{"formula": "orthorhombic ordered Si0.5Ge0.125Sn0.375", "sg": "Pmm2", "xc": "GFN1-xTB (tight binding)", "atomic volume [Å^3/atom]": 26}
{"formula": "tetragonal ordered CdS0.2Se0.8", "sg": "I-4m2", "xc": "SOGGA", "atomic volume [Å^3/atom]": 27}
{"formula": "orthorhombic BaGa2SiIn", "sg": "Fmm2", "xc": "PET-OMat-S (machine-learned potential)", "atomic volume [Å^3/atom]": 25}
{"formula": "CuHg2BS4", "sg": "I-4", "xc": "vdW-DF-cx+U", "atomic volume [Å^3/atom]": 19}
{"formula": "rhombohedral LaK2RbBr6", "sg": "R3", "xc": "rev-vdW-DF2", "atomic volume [Å^3/atom]": 41}
{"formula": "zircon-type VScO4", "case": "P = 8 GPa", "xc": "DFT-PBEsol", "atomic volume [Å^3/atom]": 11, "observed": "VScO4 (I41/amd) at ambient pressure: volume 11.79 Å³/atom (296 K, diffraction)"}
{"formula": "cubic Cu3As", "sg": "Pm-3m", "xc": "DFT-r2SCAN", "atomic volume [Å^3/atom]": 23, "observed": "Cu3As (P-3c1): volume 13.48 Å³/atom (diffraction)"}
{"formula": "full-Heusler SnPd2Lu", "xc": "DFT-PBEsol", "atomic volume [Å^3/atom]": 18, "observed": "volume 18.34 Å³/atom (diffraction)"}